DFT results

Crystal; Symmetry; System; Method; Result; measured
hexagonal Laves phase CaMg2; -; -; PET-OMATPES (a learned potential that was trained on r2SCAN), at its own relaxed structure and not DFT's; heat of formation -0.12 eV/atom; formation enthalpy = -40.2 kJ/mol (Laves phase, 298 K, Sn solution calorimetry)
perovskite KMgF3; Pm-3m; -; HSE06+D3; lattice constant a 3.959 angstrom; a = 3.973 Å (perovskite)
orthorhombic La4FeSb2S10; No. 57; -; HSE06+D3; heat of formation -1.73 eV/atom; -
B2 LaMg; Pm-3m; -; rev-vdW-DF2; heat of formation -0.10 eV/atom; formation enthalpy = -5.7 kcal/mol (298 K)
Heusler Pd2HfGa; -; -; PET-OMATPES (a learned potential that was trained on r2SCAN), at its own relaxed structure and not DFT's; volume per atom 16.2 A^3/atom; -
Na2W2O7; Cmce; -; PBEsol; heat of formation -2.19 eV/atom; formation enthalpy = -2485 kJ/mol
body-centered cubic Ag3PO4; -; at the r2SCAN geometry; LC-ωPBE; computed band gap Eg 7.33 eV; -
CrCl3; C2/m; -; r2SCAN-L; magnetization M 0.75 μ_B/atom; CrCl3 (rhombohedral low-temperature phase, R-3): saturation moment per atom = 0.75 μB (in a saturating field, 2 K, magnetization)